Simulation summary

orthorhombic Ba2La2Se5 in Cmce was studied in HSE, where its theoretical least direct gap equals 2.15 eV and its theoretical band gap with spin-orbit coupling equals 1.99 eV. Within HSE, orthorhombic GeTe4Zr in Cmc21 is found to have a theoretical least direct gap of 0.74 eV and a theoretical band gap with spin-orbit coupling of 0.51 eV. When it is measured, the optical gap is 0.5 eV (roughly, an indirect gap, at room temperature, from a Tauc plot, on bulk flakes). Within HSE, orthorhombic Cu2Se2SnTe in Imm2 is found to have a theoretical least direct gap of 0.54 eV and a theoretical band gap with spin-orbit coupling of 0.45 eV. BeCdSi2As4 in I-4 was studied in HSE, where its theoretical least direct gap equals 1.84 eV, its theoretical band gap with spin-orbit coupling equals 1.69 eV, its density equals 4.64 g/cm³ and its energy above competing phases equals 46 meV/atom. Within HSE, orthorhombic AlGeInS in I212121 is found to have a theoretical least direct gap of 1.56 eV and a theoretical band gap with spin-orbit coupling of 1.47 eV. orthorhombic In3PS3 in Pmn21 was studied in HSE, where its theoretical least direct gap equals 1.78 eV. Within HSE, Ta3O6N in Cm is found to have a theoretical least direct gap of 3.31 eV. Within r²SCAN, tetragonal BiOS in I4/mmm is found to have a theoretical least direct gap of 1.19 eV. Within r2SCAN+rVV10, InNbO4 in P2/c is found to have a theoretical least direct gap of 3.90 eV. Within HSE, monoclinic monocalcium gallate in P21 is found to have a theoretical least direct gap of 4.79 eV. Within HSE, monoclinic CaCoLaNbO6 in Pc is found to have a theoretical least direct gap of 3.90 eV and a theoretical band gap with spin-orbit coupling of 3.77 eV. Within HSE, Ag2CuPO4 in P1 is found to have a theoretical least direct gap of 2.22 eV and a theoretical band gap with spin-orbit coupling of 1.60 eV.